DFT results

| crystal | space group | system | functional | remark | result | observed |
|---|---|---|---|---|---|---|
| rhombohedral Nb3Se8Ta | R-3m, no. 166 | - | rev-vdW-DF2 | doubtful: it includes the strain energy of another functional's geometry | mixing enthalpy with respect to R-3m TaSe2 and R-3m NbSe2 -1.188 meV per atom | - |
| Ag4Au2TaNbS8 | P-4m2 | -2% biaxial strain in the (001) plane | r2SCAN+SOC | - | E(ε) − E(0) 4.308 meV per atom; mean in-plane stress σ∥ (positive = tensile) -1.327 GPa | - |
| TiP-type HfP | - | - | r²SCAN | - | phonon-induced electrical resistivity parallel to the basal plane at 300 K 23.70 μΩ cm; ρc (phonon-limited, 300 K) 42.04 μΩ cm; electron-phonon coupling strength λ 0.250; mean free path le of conduction electrons at 300 K 9.683 nm | - |
| rhombohedral CLi2N2 | R-3m, no. 166 | - | HSE06 | - | calculated energy gap 5.24 eV | - |
| monoclinic AgBr8CuGa2 | C2, no. 5 | at 4.5 GPa | r²SCAN | - | calculated direct band gap 2.243 eV | - |
| rhombohedral Br6GeLi2Sn | R3, no. 146 | - | PBEsol | - | electron effective mass m* 0.87 m₀ | - |
| rhombohedral MoO6Zn3 | R-3, no. 148 | - | r²SCAN | - | average volume per atom 10.9 Å3/atom | - |
| Sr3Sc4O9 | R-3m | - | PBEsol | - | electron effective mass m* 0.57 m₀ | - |
| tetragonal CCuLa2Rh | P4/mmm, no. 123 | - | r²SCAN | - | density 6.963 g/cm3; mean NN distance 2.490 Å; a-axis length 5.314 Å; length of lattice vector c 3.853 Å; mean Cu-site bond distance (CN = 8) 3.282 Å | - |
| triclinic AlCdGaNa2Te8Zn3 | P1, no. 1 | - | MACE-MPA-0 (machine-learned potential) | - | average volume per atom 33.4 Å3/atom | - |
| S | Cmme | at 0.5 GPa | LDA | - | average volume per atom 21.0 Å3/atom | S (Fddd) at ambient pressure: volume = 26.15 Å³/atom (293 K, diffraction) |
| monoclinic GeSi3Ta2 | C2, no. 5 | - | PBEsol | - | compression modulus 178 GPa | - |